Calculated properties

Cs₄CdP₂ [R3̄m, No. 166]
functional: HSE06 hybrid DFT
computed electronic band gap: 1.3 eV

BiCdO₂Br [I4mm, No. 107]
functional: HSE06 hybrid DFT
computed electronic band gap: 2.6 eV
lab value: BiCdO2Br (alloy, I4/mmm): band gap 2.76 eV (nanostructure, diffuse reflectance)

Tl2Cd3Se4 [Ibam]
functional: HSE06 hybrid DFT
computed electronic band gap: 1.8 eV

ordered Cs₀.₅Rb₀.₅H [R3̄m, No. 166]
functional: evGW0
computed electronic band gap: 5.3 eV

Ti₂SnS₅ [C2/m, No. 12]
functional: HSE06 hybrid DFT
computed electronic band gap: 0.9 eV

MnFeCu₂P₂ [P4₂22, No. 93]
functional: r2SCAN meta-GGA
computed electronic band gap: 0.0 eV

Li₃Mg₂ZnN₃ [Imm2, No. 44]
functional: DD-r²SCANH with spin-orbit coupling
computed electronic band gap: 3.7 eV

ordered YAs₀.₂₅P₀.₇₅ [C2/m, No. 12]
functional: HSE06 hybrid DFT
computed electronic band gap: 0.0 eV